Fe3OCl6 in P-1 | r2SCAN+U+rVV10 | formation energy -1.16 eV per atom
NaCaCu2P2 in P63/mmc | DFT (r2SCAN) | formation energy -0.69 eV per atom
tetragonal EuW$_{2}$Si$_{2}$C in P4/mmm, #123 | DFT (r2SCAN) | formation energy -0.33 eV per atom
orthorhombic chromium antimony trisulfide in Pnma, #62 | r2SCAN+rVV10 | formation energy -0.71 eV per atom
cubic Mn$_{6}$OsGe in Fm-3m, #225 | DFT (r2SCAN) | formation energy -0.07 eV per atom
cubic Rb$_{3}$BiCl$_{6}$ in Fm-3m, #225 | r2SCAN+rVV10 | formation energy -1.83 eV per atom
monoclinic HfTiN$_{2}$Cl$_{2}$ in P2$_{1}$/m, #11 | r2SCAN+rVV10 | formation energy -2.02 eV per atom
orthorhombic Y$_{2}$SeS$_{2}$ in Fddd, #70 | DFT (r2SCAN) | formation energy -2.33 eV per atom
tetragonal YNi$_{2}$Si$_{2}$ in I4/mmm, #139 | DFT (PBE) | formation energy -0.86 eV per atom
hexagonal triiron aluminide in P6$_{3}$/mmc, #194 | DFT (r2SCAN) | formation energy -0.14 eV per atom; vs measured: Fe3Al (Fm-3m): formation enthalpy -78 kJ/mol (assessed experimental data)
orthorhombic Rb$_{2}$MgS$_{2}$ in Ibam, #72 | HSEsol | formation energy -1.41 eV per atom
orthorhombic PbBiO$_{2}$F in Pnma, #62 | r2SCAN+rVV10 | formation energy -1.69 eV per atom